Within PBE+D3(BJ), PtTiTe₄ (P2/m) (at 4 GPa) is found to have a volume of 23.8 Å³ per atom. chalcopyrite TlCuSe₂ (+1.5% biaxial strain in the (001) plane) was studied in PBE+D3(BJ), where its volume equals 26.2 Å³ per atom. Experimentally, unstrained TlCuSe2 (I-42d) has a volume of 24.81 Å³/atom (diffraction). Within PW91, Cu2AlSe2 (I4/mmm) is found to have a volume of 18.5 Å³ per atom. InGa₂N₂Sb (P3m1) was studied in r²SCAN+rVV10, where its volume equals 18.2 Å³ per atom. Within DFT (PBEsol), α-Ti is found to have a volume of 16.7 Å³ per atom. Experiment gives it a volume of 17.66 Å³/atom (diffraction). Within SCAN, WC-type NbN (+0.75% biaxial strain in the (0001) plane) is found to have a volume of 10.9 Å³ per atom. Experiment gives unstrained NbN (P-6m2) a volume of 10.44 Å³/atom (diffraction). Al₅InN₆ (P31m) was studied in MACE-MPA-0+D3(BJ) (machine-learned potential), where its volume equals 11.2 Å³ per atom. TiZrO₄ (I4̄m2) (+2% biaxial strain in the (001) plane) was studied in PBEsol+D3(BJ)-ATM, where its volume equals 12.8 Å³ per atom. InF₃ (Pm3̄m) (-3% biaxial strain in the (110) plane) was studied in DFT-LDA, where its volume equals 16.9 Å³ per atom. As measured, unstrained InF3 (R-3c) has a volume of 15.19 Å³/atom (diffraction). Within SevenNet-0 (machine-learned potential), ZrTi₂CN₂ (I4/mmm) (-4.5% biaxial strain in the (110) plane) is found to have a volume of 10.2 Å³ per atom. GeSn₃Si₂N₈ (C2) was studied in DFT (PBEsol), where its volume equals 12.3 Å³ per atom. Cu2Ag5In3 (Pm) (at 1.5 GPa) was studied in r2SCAN meta-GGA, where its volume equals 18.1 Å³ per atom. Within r2SCAN meta-GGA, Sn₂CuAuPt₄ (Amm2) is found to have a volume of 16.5 Å³ per atom. Within PBE+U, Fe₄K₂GeO₉ (C2) is found to have a volume of 16.3 Å³ per atom. Ga₂Al₂As₃Bi (Pm) (+0.5% uniaxial strain along [100]) was studied in PBE+D3(BJ), where its volume equals 25.1 Å³ per atom. Within DFT (PBE), cubic Laves phase Al₂Lu is found to have a volume of 19.5 Å³ per atom.